We ran PBEsol on zinc-blende HgSe [F-43m, No. 216] (ε_biax = +2.4% in the (001) plane) and found that its strain energy is 3.582 meV per atom and its average in-plane normal stress (+ tensile, − compressive) is 0.847 GPa.
When CuAlSSe [R3m, No. 160] is calculated with PET-MAD-S 1.6 (machine-learned potential), the c44 is 20.10 GPa, the Poisson's ratio (Voigt–Reuss–Hill average) is 0.295, the polycrystalline longitudinal sound velocity is 4.861 km s⁻¹, the transverse wave speed cT in a polycrystalline solid is 2.621 km s⁻¹ and the Debye temperature (elastic) is 320.4 K.
When TiFeCoNi [Pmm2, No. 25] (in the MnFeCoNi lattice) is calculated with r2SCAN (remark: doubtful), the N(E) within ~0.2 eV of EF is 0.820 states/eV per atom, the mean Fermi velocity ⟨vF⟩ is 3.221 10⁵ m/s, the spin polarization ratio near the Fermi energy is -43.02 % and the highest spin moment of any atom is 2.363 μ_B.
We ran PBEsol on L10 NiFe [P4/mmm, No. 123] (Cmmm starting structure) and found that its net magnetic moment μ is 1.57 μB/atom. As measured, Fe0.5Ni0.5 (alloy, Fm-3m) has a saturation moment per atom of 1.65 μB (magnetisation).
We ran GFN1-xTB (tight binding) on In5BN6 [Pmm2, No. 25] and found that its lowest ω_opt(Γ) (< 0 if imaginary) is -501.2 cm^-1.
When stishovite (SiO2) [P42/mnm, No. 136] is calculated with rigid-ion Morse (force field), the B0 is 297 GPa. When it is measured, the bulk modulus is 288 GPa (stishovite, isothermal, based on K' = 6).
We ran PET-OMAD-S (machine-learned potential) on NbTa2CN2 [P-6m2, No. 187] and found that its E_f is -1.02 eV per atom.
We ran HSE06@PBE on SrAlSiH [P3m1, No. 156] and found that its computed Eg^dir is 1.711 eV.